{"compound": "TlBiS2", "space_group": "No. 166", "system": "P = 2 GPa", "method": "PBEsol", "remark": "without LO-TO splitting", "ω_max(Γ) [cm^-1]": 243}
{"compound": "wurtzite ZnO", "system": "P = 4 GPa", "experiment": "ZnO (P63mc) at ambient pressure: highest zone-centre phonon 551.7 cm⁻¹ (single crystal, 10 K, inelastic neutron scattering)", "method": "PET-OMAD-S (machine-learned potential)", "remark": "without LO-TO splitting", "ω_max(Γ) [cm^-1]": 546}
{"compound": "wurtzite CdS", "space_group": "No. 186", "experiment": "CdS (F-43m): highest zone-centre phonon 246 cm⁻¹ (film, 4.1 nm, 100 K, in situ resonant Raman)", "method": "PBEsol", "remark": "without LO-TO splitting", "ω_max(Γ) [cm^-1]": 298}
{"compound": "ZrTaCu2", "space_group": "No. 187", "method": "PBEsol", "remark": "without LO-TO splitting", "ω_max(Γ) [cm^-1]": 211}
{"compound": "GaBAsSb", "space_group": "R3m", "system": "+0.8% biaxial strain in the (0001) plane", "method": "MACE-MPA-0 (machine-learned potential)", "remark": "without LO-TO splitting", "ω_max(Γ) [cm^-1]": 393}
{"compound": "AgBiTe2", "space_group": "R-3m", "method": "PET-OMAD-S (machine-learned potential)", "remark": "without LO-TO splitting", "ω_max(Γ) [cm^-1]": 117}
{"compound": "galena (PbS)", "experiment": "highest zone-centre phonon 65.04 cm⁻¹ (300 K, zone-centre TO phonon)", "method": "PBE", "remark": "without LO-TO splitting", "ω_max(Γ) [cm^-1]": 36}
{"compound": "TiAgAl2", "space_group": "No. 119", "method": "SevenNet-0 (machine-learned potential)", "remark": "without LO-TO splitting", "ω_max(Γ) [cm^-1]": 284}